First-principles data

CdHg5S2Se4 (P1) | r2SCAN | lattice constant a: 7.461 Å | lattice constant b: 7.465 Å | lattice constant c: 7.472 Å | density: 7.303 g/cm³ | mean distance to the nearest neighbour: 2.603 Å
Sn2Nb2O7 (C2/m) | HSE06 | computed band gap: 2.5 eV; vs observed: Sn2Nb2O7 (Fd-3m): band gap = 2.3 eV (powder, diffuse reflectance absorption edge)
rhombohedral Ba3Sn2GeF18 (No. 155) | HSE06 | computed smallest direct gap: 7.949 eV | median energy of the optical transitions: 16.45 eV
K3SiBr7 (P4/mbm) | r2SCAN | volume: 33 Å³/atom
orthorhombic Hf4Fe4Au2Rh2AlIn3 (No. 42) | PBEsol+DMFT | largest lasting moment of a d shell in the paramagnet: 1.563 μB | largest instantaneous moment of a d shell: 2.145 μB | mass enhancement of the quasiparticles: 3.720
monoclinic Ca5N2SeS (No. 8) | PBEsol | formation energy: -1.4 eV/atom
orthorhombic gallium aluminum indium nitride Ga4AlInN6 (No. 65), ε_[001] = +1.6%, uniaxial | r2SCAN | computed band gap: 0.7 eV
monoclinic ordered Mg0.625Zn0.375S (No. 6) | HSE06 | volume: 22 Å³/atom